Computed values

formula & space group & system & method & result & experimental value \\
\hline
Hg2GeTe4 & I-4, #82 & temperature: 300 & r2SCAN+rVV10 & lattice thermal conductivity in its best direction at 300 K by the Boltzmann equation in r2SCAN 1.24 W/(m K); mean lattice thermal conductivity with one isotope of each element at 300 K by the Boltzmann equation in r2SCAN 1.10 W/(m K); share of the heat-carrying phonons' scattering that is by four-phonon collisions at 300 K by the Boltzmann equation in r2SCAN 17.6 %; free path beyond which half of the heat is carried at 300 K by the Boltzmann equation in r2SCAN 59.1 nm; lattice thermal conductivity along a at 300 K by the Boltzmann equation in r2SCAN 1.24 W/(m K); lattice thermal conductivity along b at 300 K by the Boltzmann equation in r2SCAN 1.24 W/(m K) & thermal conductivity = 1 W/(m K) (polycrystal, 323 K, less the electrons' part) \\
Al2GaSb3 & Cc, #9 & - & r2SCAN+rVV10 & lattice thermal conductivity in its best direction at 300 K by the Boltzmann equation in r2SCAN 42.83 W/(m K) & - \\
ScLaSe3 & Pnma, #62 & temperature: 300 & r2SCAN & lattice thermal conductivity in its best direction at 300 K by the Boltzmann equation in r2SCAN 1.87 W/(m K); mean lattice thermal conductivity with one isotope of each element at 300 K by the Boltzmann equation in r2SCAN 1.61 W/(m K); share of the heat-carrying phonons' scattering that is by four-phonon collisions at 300 K by the Boltzmann equation in r2SCAN 11.8 %; free path beyond which half of the heat is carried at 300 K by the Boltzmann equation in r2SCAN 14.5 nm; lattice thermal conductivity along a at 300 K by the Boltzmann equation in r2SCAN 1.87 W/(m K); lattice thermal conductivity along b at 300 K by the Boltzmann equation in r2SCAN 1.52 W/(m K) & - \\
TiCu3NaSe4 & Cm, #8 & - & r2SCAN & lattice thermal conductivity in its best direction at 300 K by the Boltzmann equation in r2SCAN 1.78 W/(m K) & - \\
CuLaSrS3 & Pnma, #62 & - & r2SCAN & lattice thermal conductivity in its best direction at 300 K by the Boltzmann equation in r2SCAN 2.78 W/(m K) & - \\
Zn3Hg3Rb4Ge2Se12 & C2/c, #15 & temperature: 300 & r2SCAN & lattice thermal conductivity in its best direction at 300 K by the Boltzmann equation in r2SCAN 0.36 W/(m K); mean lattice thermal conductivity with one isotope of each element at 300 K by the Boltzmann equation in r2SCAN 0.31 W/(m K); share of the heat-carrying phonons' scattering that is by four-phonon collisions at 300 K by the Boltzmann equation in r2SCAN 26.3 %; free path beyond which half of the heat is carried at 300 K by the Boltzmann equation in r2SCAN 13.1 nm; lattice thermal conductivity along a at 300 K by the Boltzmann equation in r2SCAN 0.36 W/(m K); lattice thermal conductivity along b at 300 K by the Boltzmann equation in r2SCAN 0.31 W/(m K) & - \\
2H-MoS2 & P63/mmc & - & r2SCAN+rVV10 & lattice thermal conductivity in its best direction at 300 K by the Boltzmann equation in r2SCAN 99.37 W/(m K); rise in the lattice thermal conductivity in r2SCAN with dispersion forces at 300 K with one isotope of each element 19.8 % & - \\
2H-indium arsenide & - & - & r2SCAN+rVV10 & lattice thermal conductivity in its best direction at 300 K by the Boltzmann equation in r2SCAN 24.95 W/(m K); rise in the lattice thermal conductivity in r2SCAN with dispersion forces at 300 K with one isotope of each element 0.2 % & - \\
ZnBiO3 & R3, #146 & - & r2SCAN & lattice thermal conductivity in its best direction at 300 K by the Boltzmann equation in r2SCAN 2.04 W/(m K) & - \\
Sn6Cu6Pb3Sr3Ba6Sb2S32 & R3, #146 & temperature: 300 & r2SCAN & lattice thermal conductivity in its best direction at 300 K by the Boltzmann equation in r2SCAN 0.45 W/(m K); mean lattice thermal conductivity with one isotope of each element at 300 K by the Boltzmann equation in r2SCAN 0.41 W/(m K); share of the heat-carrying phonons' scattering that is by four-phonon collisions at 300 K by the Boltzmann equation in r2SCAN 18.3 %; free path beyond which half of the heat is carried at 300 K by the Boltzmann equation in r2SCAN 29.3 nm; lattice thermal conductivity along a at 300 K by the Boltzmann equation in r2SCAN 0.39 W/(m K); lattice thermal conductivity along b at 300 K by the Boltzmann equation in r2SCAN 0.39 W/(m K) & - \\
PtPbSe3 & Pnma, #62 & temperature: 300 & r2SCAN+rVV10 & lattice thermal conductivity in its best direction at 300 K by the Boltzmann equation in r2SCAN 4.72 W/(m K); mean lattice thermal conductivity with one isotope of each element at 300 K by the Boltzmann equation in r2SCAN 2.25 W/(m K); share of the heat-carrying phonons' scattering that is by four-phonon collisions at 300 K by the Boltzmann equation in r2SCAN 12.8 %; free path beyond which half of the heat is carried at 300 K by the Boltzmann equation in r2SCAN 14.0 nm; lattice thermal conductivity along a at 300 K by the Boltzmann equation in r2SCAN 1.10 W/(m K); lattice thermal conductivity along b at 300 K by the Boltzmann equation in r2SCAN 4.72 W/(m K) & - \\
B3 magnesium telluride & - & temperature: 300 & r2SCAN+rVV10 & lattice thermal conductivity in its best direction at 300 K by the Boltzmann equation in r2SCAN 15.37 W/(m K); mean lattice thermal conductivity with one isotope of each element at 300 K by the Boltzmann equation in r2SCAN 16.14 W/(m K); share of the heat-carrying phonons' scattering that is by four-phonon collisions at 300 K by the Boltzmann equation in r2SCAN 17.8 %; free path beyond which half of the heat is carried at 300 K by the Boltzmann equation in r2SCAN 122.6 nm; lattice thermal conductivity along a at 300 K by the Boltzmann equation in r2SCAN 15.37 W/(m K); lattice thermal conductivity along b at 300 K by the Boltzmann equation in r2SCAN 15.37 W/(m K) & - \\
Ga7Te10 & R32, #155 & temperature: 300 & r2SCAN+rVV10 & lattice thermal conductivity in its best direction at 300 K by the Boltzmann equation in r2SCAN 1.57 W/(m K); mean lattice thermal conductivity with one isotope of each element at 300 K by the Boltzmann equation in r2SCAN 1.24 W/(m K); share of the heat-carrying phonons' scattering that is by four-phonon collisions at 300 K by the Boltzmann equation in r2SCAN 17.3 %; free path beyond which half of the heat is carried at 300 K by the Boltzmann equation in r2SCAN 91.7 nm; lattice thermal conductivity along a at 300 K by the Boltzmann equation in r2SCAN 1.06 W/(m K); lattice thermal conductivity along b at 300 K by the Boltzmann equation in r2SCAN 1.06 W/(m K) & - \\
BeGeS2Cl2 & I41/a, #88 & temperature: 300 & r2SCAN & lattice thermal conductivity in its best direction at 300 K by the Boltzmann equation in r2SCAN 1.06 W/(m K); mean lattice thermal conductivity with one isotope of each element at 300 K by the Boltzmann equation in r2SCAN 1.00 W/(m K); share of the heat-carrying phonons' scattering that is by four-phonon collisions at 300 K by the Boltzmann equation in r2SCAN 17.0 %; free path beyond which half of the heat is carried at 300 K by the Boltzmann equation in r2SCAN 20.5 nm; lattice thermal conductivity along a at 300 K by the Boltzmann equation in r2SCAN 1.06 W/(m K); lattice thermal conductivity along b at 300 K by the Boltzmann equation in r2SCAN 1.06 W/(m K) & - \\
Sn6Ge7Te10S3 & R3, #146 & temperature: 300 & r2SCAN+rVV10 & lattice thermal conductivity in its best direction at 300 K by the Boltzmann equation in r2SCAN 1.29 W/(m K); mean lattice thermal conductivity with one isotope of each element at 300 K by the Boltzmann equation in r2SCAN 1.12 W/(m K); share of the heat-carrying phonons' scattering that is by four-phonon collisions at 300 K by the Boltzmann equation in r2SCAN 7.8 %; free path beyond which half of the heat is carried at 300 K by the Boltzmann equation in r2SCAN 19.3 nm; lattice thermal conductivity along a at 300 K by the Boltzmann equation in r2SCAN 1.29 W/(m K); lattice thermal conductivity along b at 300 K by the Boltzmann equation in r2SCAN 1.29 W/(m K) & - \\
Si16BC14N & P-42m & - & r2SCAN & lattice thermal conductivity in its best direction at 300 K by the Boltzmann equation in r2SCAN 295.55 W/(m K) & - \\